Simulation summary

Within GFN1-xTB (tight binding), hexagonal MoNi₆Si₆ (P6/mmm) is found to have an average volume per atom of 13.6 A^3/atom. monoclinic ordered Mg₀.₅Zn₀.₅O (Pm) (-1.5% biaxial strain in the (001) plane) was studied in DFT-PBE, where its average volume per atom equals 12.1 A^3/atom. CsCl-type AgF (+1% biaxial strain in the (001) plane) was studied in SCAN, where its average volume per atom equals 13.2 A^3/atom. When unstrained AgF (Fm-3m) is measured, the volume is 14.89 Å³/atom (diffraction). Within PBE+U, hexagonal CoMnEu₃C₆ (P6₃/m) is found to have an average volume per atom of 14.1 A^3/atom. Within EDIP (force field), 3C-SiC (F4̄3m) (-1.2% uniaxial strain along [001]) is found to have an average volume per atom of 10.3 A^3/atom. When unstrained SiC (F-43m) is measured, the volume is 10.35 Å³/atom (diffraction). Within DFT-r2SCAN, Cu3Au-type Pt₃Mn (at 12 GPa) is found to have an average volume per atom of 14.3 A^3/atom. Experimentally, Pt3Mn (Pm-3m) at ambient pressure has a volume of 14.83 Å³/atom (diffraction). BaMn2As2 (I4/mmm) (no spin) was studied in DFT-PBE, where its average volume per atom equals 20.0 A^3/atom. Zn5S3Te2 (R3m) was studied in DFT-r2SCAN, where its average volume per atom equals 23.0 A^3/atom. Within DFT (LDA), 6R-CaSi₂ is found to have an average volume per atom of 20.7 A^3/atom. Experimentally, CaSi2 (P-3m1) has a volume of 22.25 Å³/atom (diffraction). Within DFT-PBE, B2 NiAl (Pm-3m) (-1.5% biaxial strain in the (111) plane) is found to have an average volume per atom of 11.8 A^3/atom. Measurements on unstrained NiAl (Pm-3m) find a volume of 11.96 Å³/atom (diffraction). Within DFT-PBEsol, rhombohedral ordered CdS₀.₂Te₀.₈ (R3m) (-0.8% uniaxial strain along [11-20]) is found to have an average volume per atom of 32.1 A^3/atom. Within DFT-r2SCAN, CsWN2F (P4/mmm) is found to have an average volume per atom of 14.8 A^3/atom. Within DFT-PBEsol, monoclinic Bi₄Pt₄Y₃La (Cm) (-1.2% biaxial strain in the (001) plane) is found to have an average volume per atom of 24.8 A^3/atom. Within MEAM (force field), rhombohedral C₃Si₂ (R3m) (+1.5% biaxial strain in the (0001) plane) is found to have an average volume per atom of 9.0 A^3/atom. Within PBE+D3, rhombohedral ZnGeN₂ (R3m) (at 10 GPa) is found to have an average volume per atom of 11.2 A^3/atom. Experiment gives ZnGeN2 (Pna21) at ambient pressure a volume of 11.40 Å³/atom (diffraction). Within PBE+D3(BJ), monoclinic MoSeTe (P2₁/m) (+1.6% biaxial strain in the (001) plane) is found to have an average volume per atom of 22.5 A^3/atom. Within PET-OMat-S+D3(BJ) (machine-learned potential), Sc3GaN4 (C2/m) is found to have an average volume per atom of 10.9 A^3/atom. Hf2CSi (Pmmn) (at 12 GPa) was studied in PET-OMat-S (machine-learned potential), where its average volume per atom equals 14.7 A^3/atom. W3Re (Immm) was studied in EAM (force field), where its average volume per atom equals 15.1 A^3/atom. Within DFT (LDA), hexagonal AgK₅S₃ (P6̄2m) (-1.5% biaxial strain in the (0001) plane) is found to have an average volume per atom of 28.8 A^3/atom. orthorhombic Zr₂SrBaO₆ (Imm2) was studied in CHGNet 0.3.0+D3(BJ) (machine-learned potential), where its average volume per atom equals 14.6 A^3/atom. Within PET-MAD-S 1.6 (machine-learned potential), monoclinic B₁₂GeC₂ (Cm) (-1.2% uniaxial strain along [001]) is found to have an average volume per atom of 8.0 A^3/atom. rhombohedral Au₃AgO₂ (R3̄m) (+0.75% biaxial strain in the (0001) plane) was studied in TPSS, where its average volume per atom equals 17.9 A^3/atom. Within DFT-PBE, trigonal Zn₂MgN₂ (P3̄m1) is found to have an average volume per atom of 11.3 A^3/atom. Within DFT-PBE, tetragonal Sn₂CuAgNi₄ (P4/mmm) is found to have an average volume per atom of 14.2 A^3/atom. Within DFT-PBEsol, Hf2Zr4CB5 (P3m1) is found to have an average volume per atom of 13.9 A^3/atom. Within r2SCAN+rVV10, hexagonal ReSnS₄ (P6̄m2) is found to have an average volume per atom of 20.3 A^3/atom. Within PW91, hexagonal ordered Ir₂Ge₀.₅Si₀.₅ (P6̄m2) is found to have an average volume per atom of 14.4 A^3/atom. fluorite-type CoSi₂ (-0.75% biaxial strain in the (110) plane) was studied in PET-MAD-S 1.6 (machine-learned potential), where its average volume per atom equals 12.4 A^3/atom. As measured, unstrained CoSi2 (Fm-3m) has a volume of 12.87 Å³/atom (diffraction). Within SevenNet-l3i5 (machine-learned potential), orthorhombic ordered Zr₀.₅Ti₀.₅Si (Pmc2₁) (-2.4% biaxial strain in the (001) plane) is found to have an average volume per atom of 16.2 A^3/atom. Na2PdC2 (P-3m1) (at 5 GPa) was studied in DFT-PBEsol, where its average volume per atom equals 15.9 A^3/atom. Ti2PdCoSi4 (Pm) (at 3 GPa) was studied in DFT-r2SCAN, where its average volume per atom equals 13.6 A^3/atom.